Q: What does rSCAN give for CdRuP2 [R3m]?
A: The calculated E_g is 0.00 eV.

Task: estimate the GGA-PBE result for ZrCoPr2O6 [Fm-3m].
Answer: average volume per atom 12.4 Å3/atom

Task: estimate the GGA-PBE result for ZnLiP [F-43m] (-1% biaxial strain in the (001) plane).
Answer: hole eff. mass (directional harmonic avg.) 0.223 mₑ

Q: What does LAK give for InBSb2 [R3m] (remark: doubtful: it includes the strain energy of another functional's geometry)?
A: The formation enthalpy is 0.38 eV per atom.

Task: estimate the GGA-PBEsol result for ZnCuO2 [P3m1].
Answer: wavenumber of the lowest-lying optical phonon at the Brillouin zone centre (negative if imaginary) 75.53 1/cm

Task: estimate the SevenNet-0 (machine-learned potential) result for NbNaO3 [R3m].
Answer: total energy with respect to the Pm-3m structure -10.69 meV/atom

Task: estimate the GGA-PBEsol result for VGaC2 [P3m1] (+3% uniaxial strain along [0001]) (remark: doubtful).
Answer: electronic DOS in a window of about ±0.2 eV centered on the Fermi energy 0.273 states/eV per atom

Q: What does GGA-PBE give for SnZnO3 [R3c] (+2% biaxial strain in the (0001) plane)?
A: The wavenumber of the lowest-lying optical phonon at the Brillouin zone centre (negative if imaginary) is 95.99 1/cm.

Q: What does PET-OMAD-S (machine-learned potential) give for NbTaP2 [Imm2] (+4.5% shear strain between [010] and [001])?
A: The elastic strain energy is 9.870 meV/atom and the shear stress is 4.518 GPa.

Q: What does LDA+SOC give for CuZr [Pm-3m]?
A: The ⟨v_F⟩ is 3.012 10⁵ m/s.

Task: estimate the GGA-PBEsol result for ZnMgSe2 [R-3m] (+1% uniaxial strain along [0001]).
Answer: calculated E_g 0.22 eV

Task: estimate the GGA-PBEsol result for Sc2In2AlN5 [R3m].
Answer: formation enthalpy -0.99 eV per atom

Q: What does GFN1-xTB (tight binding) give for Ti3ZrO8 [C222] (+3.6% shear strain between [100] and [010]) (remark: doubtful: the cells may differ in a second way, such as a distortion that only some of them made, so their differences needn't come from the stated change)?
A: The hole eff. mass (directional harmonic avg.) is 3.645 mₑ, the elastic strain energy is -0.063 meV/atom and the shear stress is 0.905 GPa.

Task: estimate the HSE06@PBE result for BiSbO4 [P21/c].
Answer: calculated E_g 2.64 eV

Q: What does PBE+D4 give for LiNa2SbO4 [P-6m2] (remark: doubtful: it includes the strain energy of another functional's geometry)?
A: The formation enthalpy is -1.38 eV per atom.

Q: What does GGA-PBEsol give for GaAlAs2 [Cm] (-1.6% uniaxial strain along [100])?
A: The lattice constant a is 13.12 Å, the b-axis lattice constant is 4.033 Å, the unit-cell parameter c is 6.991 Å, the volumetric mass density is 4.490 g/cm3, the mean distance to the closest neighbouring atom is 2.444 Å and the d_min(Al–first shell) is 2.440 Å.

Task: estimate the WC result for Ni6PtCo [P4/mmm].
Answer: magnetic moment 0.77 Bohr magnetons per atom

Task: estimate the GGA-PBE result for PdAgNaH4 [I-4m2].
Answer: calculated E_g 0.17 eV

Q: What does DFT-LDA give for Pb2Cs2ClBr5 [Fmm2] (-1.6% biaxial strain in the (010) plane)?
A: The electron effective mass is 0.22 mₑ.

Task: estimate the GGA-PBE result for NiAs-type CrTe [P63/mmc] (+0.75% shear strain between [11-20] and [0001]).
Answer: mean distance to the closest neighbouring atom 2.838 Å, d_min(Cr–first shell) 2.838 Å and longest Cr bond length in the first coordination shell 3.131 Å

Q: What does GGA-PBEsol give for wurtzite GaN [P63mc] (-2.4% uniaxial strain along [1-100]) (remark: without LO-TO splitting)?
A: The highest-frequency Γ mode without LO–TO splitting is 684 1/cm.
As measured, unstrained GaN (P63mc) has a highest zone-centre phonon of 692 cm⁻¹ (300 K, inelastic x-ray scattering).

Q: What does MS2 give for AlGaPSb [P3m1]?
A: The average volume per atom is 24.7 Å3/atom.

Task: estimate the DFT-LDA result for FeSe [Cmme] (+2.4% biaxial strain in the (001) plane).
Answer: magnetic moment 0.00 Bohr magnetons per atom

Task: estimate the HSE03 result for Mg2NaKAs2 [P4mm].
Answer: calculated E_g 1.55 eV

Task: estimate the PET-OMAD-S (machine-learned potential) result for CaF2-type Ga2Pt.
Answer: arithmetic mean of the Voigt and Reuss shear moduli 27.67 GPa, isotropic Young's modulus in the Voigt–Reuss–Hill (VRH) scheme 77.27 GPa, second-order elastic constant C11 147.6 GPa, second-order elastic constant C12 112.1 GPa and second-order elastic constant C44 37.31 GPa

Q: What does GGA-PBE give for NiCoSi2 [P21]?
A: The electronic DOS in a window of about ±0.2 eV centered on the Fermi energy is 0.403 states/eV per atom.

Task: estimate the DFT-LDA result for KHF2 [I4/mcm] (-2.4% biaxial strain in the (110) plane).
Answer: strain along the (110) plane normal 1.797 %

Q: What does DFT-LDA give for tetragonal CsO2 [I4/mmm] (at 6 GPa)?
A: The electronic DOS in a window of about ±0.2 eV centered on the Fermi energy is 1.857 states/eV per atom and the ⟨v_F⟩ is 1.270 10⁵ m/s.

Task: estimate the GGA-PBEsol result for BaPbTi2O6 [Pm].
Answer: calculated direct gap E_g,dir 1.965 eV

Task: estimate the GGA-PBE result for Al2Ni2FeLu12 [I4/mmm].
Answer: magnetic moment 0.00 Bohr magnetons per atom

Task: estimate the GGA-PBEsol result for W4GaAlC2 [P-6m2] (+1% uniaxial strain along [0001]).
Answer: mean lateral strain ε_lat -0.453 %

Task: estimate the GGA-PBE result for a two-dimensional (2D) nanosheet of MoTe2.
Answer: calculated direct gap E_g,dir 1.206 eV